NbHf3O8 [#65] by r2SCAN meta-GGA => volume 10.7 Å³/atom
PbRuBa2S6 [#123] by MACE-MPA-0 (machine-learned potential) => volume 25.9 Å³/atom
La4Ru3Cu [Pmm2] by DFT (PBEsol) => volume 22.7 Å³/atom
Al3InP2SbAs [#8], +2% biaxial strain in the (100) plane by r2SCAN meta-GGA => volume 25.1 Å³/atom
MgCd3Po4 [P-43m] by PET-MAD-S 1.6+D3(BJ) (machine-learned potential) => volume 37.0 Å³/atom
Nb2CSe2 [#166], started as R-3m by HSE06+D3(BJ) => volume 16.2 Å³/atom
Al2AgCuS3Te [#8] by DFT (PBEsol) => volume 21.2 Å³/atom
CuThPO [#129] by MACE-MPA-0 (machine-learned potential) => volume 15.8 Å³/atom
Ta2TiSi2C5 [P3m1], at 15 GPa by OFR2 => volume 11.6 Å³/atom
GaCo2CuTe4 [#121] by r2SCAN meta-GGA (remark: not the ground state; doubtful) => volume 24.6 Å³/atom
Sc2AgAsSe2 [#119] by DFT (PBEsol) => volume 26.9 Å³/atom
MnIn2Al6 [P-62c] by DFT (PBEsol) => volume 17.6 Å³/atom
elpasolite CoKCs2F6 by DFT (PBEsol) => volume 18.0 Å³/atom
Rh2La2MgLiSi4 [#21] by PET-OMat-S (machine-learned potential) => volume 18.5 Å³/atom
SnSc3N2 [#194], at 6 GPa by MS0 => volume 14.5 Å³/atom
Al2B2N3As [#156] by r2SCAN+rVV10 => volume 13.1 Å³/atom
C4H5N3O2 [#1], at 4 GPa by PET-OMat-S+D3(BJ) (machine-learned potential) (remark: doubtful: it relaxed to a cell whose proportions differ from the given one's by over 8%) => volume 7.9 Å³/atom; vs experiment: C4H5N3O2 (P1) at ambient pressure: volume 9.69 Å³/atom (105 K, diffraction)
IrNi2Cu2 [Imm2] by DFT (PBEsol) => volume 11.6 Å³/atom
Au4Cu5Ta [#12] by SevenNet-0 (machine-learned potential) => volume 15.1 Å³/atom
ZnBe4Se5 [#119] by PET-OMat-S+D3(BJ) (machine-learned potential) => volume 17.8 Å³/atom
TiFeRhGe [F-43m] by WC => volume 13.1 Å³/atom
InPt2Y2 [#127], +3% biaxial strain in the (001) plane by HSE06 hybrid DFT => volume 22.7 Å³/atom
KLiCd3O4 [Cm] by MACE-MPA-0+D3(BJ) (machine-learned potential) => volume 15.3 Å³/atom
Np [#129], +1.2% biaxial strain in the (001) plane by r2SCAN+SOC => volume 18.5 Å³/atom; vs experiment: unstrained Np (Pnma): volume 19.22 Å³/atom (diffraction)